Simulation summary

## intermetallic MnRu₃Pt₂Pd₂ (Pmmm, #47)
LAK results
remark: not the ground state; doubtful: it includes the strain energy of another functional's geometry
formation energy from the elements: 0.04 eV per atom

## Co6PtNi (P-6m2)
DFT-LDA results
remark: doubtful: it includes the strain energy of another functional's geometry
formation energy from the elements: -0.02 eV per atom

## TaNbAl6 (C2/m)
PW91 results
remark: doubtful: it includes the strain energy of another functional's geometry
formation energy from the elements: -0.37 eV per atom

## intermetallic Ir₂NiCu (P6̄m2, #187)
SevenNet-0 (machine-learned potential) results
formation energy from the elements: 0.11 eV per atom

## copper silver chloride (CuAgCl₂) (P4/mmm, #123)
DFT (PBE) results
formation energy from the elements: -0.29 eV per atom

## CdPbO2 (P4mm)
MACE-MPA-0+D3(BJ) (machine-learned potential) results
formation energy from the elements: -1.06 eV per atom

## Zr₅SiN₈ (I4̄, #82)
DFT (PBEsol) results
remark: doubtful: it includes the strain energy of another functional's geometry
formation energy from the elements: -1.46 eV per atom

## Al₂TeSe (R3m, #160)
r2SCAN+D3(BJ) results
remark: doubtful: it includes the strain energy of another functional's geometry
formation energy from the elements: -0.59 eV per atom

## beta-Si3N4 (P63/m), started as P63/m
DFT (PBEsol) results
formation energy from the elements: -1.17 eV per atom
measured: formation enthalpy -828 kJ/mol (powder, 298.15 K, fluorine combustion calorimetry)

## silver indium antimonide (Ag₉InSb₂) (P6̄m2, #187)
optB88-vdW results
formation energy from the elements: 0.14 eV per atom

## GeSiN₂ (P6̄m2, #187)
rev-vdW-DF2 results
formation energy from the elements: 0.19 eV per atom

## niobium tungsten vanadium oxide (Nb₂WVO₈) (Cmm2, #35)
r2SCAN meta-GGA results
remark: not the ground state
formation energy from the elements: -2.62 eV per atom

## CuZnO2 (P3m1)
SevenNet-l3i5 (machine-learned potential) results
formation energy from the elements: -0.90 eV per atom

## magnesium lanthanum yttrium oxide (MgLaYO₄) (I4mm, #107)
r2SCAN meta-GGA results
formation energy from the elements: -3.48 eV per atom

## zirconium nickel silicide (ZrNi₇Si₈) (Cmmm, #65)
DFT (PBE) results
remark: doubtful: it includes the strain energy of another functional's geometry
formation energy from the elements: -0.28 eV per atom

## cesium rubidium thallium chloride (CsRbTl₂Cl₆) (F4̄3m, #216)
PET-OMat-S (machine-learned potential) results
formation energy from the elements: -1.47 eV per atom

## strontium barium ruthenium oxide (SrBaRu₂O₆) (P4/mmm, #123)
DFT (PBE) results
remark: doubtful: it includes the strain energy of another functional's geometry
formation energy from the elements: -1.83 eV per atom

## magnesium nitride (MgN₂) (I4/mmm, #139)
PET-OMAD-S (machine-learned potential) results
formation energy from the elements: 0.05 eV per atom

## CsBrF₆ (R3̄, #148)
DFT (PBE) results
remark: doubtful: it includes the strain energy of another functional's geometry
formation energy from the elements: -1.59 eV per atom

## sodium vanadium sulfide (NaVS₂) (R3m, #160)
r2SCAN meta-GGA results
remark: doubtful: it includes the strain energy of another functional's geometry
formation energy from the elements: -1.33 eV per atom

## intermetallic La₂Cu₂Ag (P4/mbm, #127)
MACE-MPA-0 (machine-learned potential) results
formation energy from the elements: -0.22 eV per atom

## Be3Cd2Zn2Se7 (R3m)
r2SCAN meta-GGA results
remark: doubtful: it includes the strain energy of another functional's geometry
formation energy from the elements: -0.77 eV per atom

## hafnium vanadium nitride (HfVN₂) (P4/mmm, #123), spins ferromagnetic
r2SCAN meta-GGA results
remark: doubtful
formation energy from the elements: -1.65 eV per atom

## W3SnS7Se (P3m1)
optB88-vdW results
remark: doubtful: it includes the strain energy of another functional's geometry
formation energy from the elements: -0.69 eV per atom

## mercury silver oxide (HgAgO) (F4̄3m, #216)
DFT (PBE) results
formation energy from the elements: 0.07 eV per atom

## SnBi₂S₂Te₂ (I4̄m2, #119)
DFT (PBEsol) results
remark: doubtful: it includes the strain energy of another functional's geometry
formation energy from the elements: -0.14 eV per atom

## MnFePtPd9 (P3m1)
LAK results
remark: doubtful: it includes the strain energy of another functional's geometry
formation energy from the elements: -0.17 eV per atom

## SnGe₃Te₄ (Pm, #6)
r2SCAN meta-GGA results
remark: doubtful: it includes the strain energy of another functional's geometry
formation energy from the elements: -0.05 eV per atom

## RuNi2Ge (Fm-3m)
MS2 results
formation energy from the elements: 0.05 eV per atom

## lanthanum aluminum oxide (LaAlO₃) (P3m1, #156)
DFT (PBEsol) results
formation energy from the elements: -2.82 eV per atom
measured: LaAlO3 (perovskite, R-3c): formation enthalpy -1801.6 kJ/mol (298 K)

## platinum nickel germanide (PtNiGe₂) (Pmn2₁, #31)
MS2 results
remark: doubtful: it includes the strain energy of another functional's geometry
formation energy from the elements: -0.42 eV per atom

## Zr3TaFe2B (Fd-3m)
DFT (PBE) results
formation energy from the elements: -0.19 eV per atom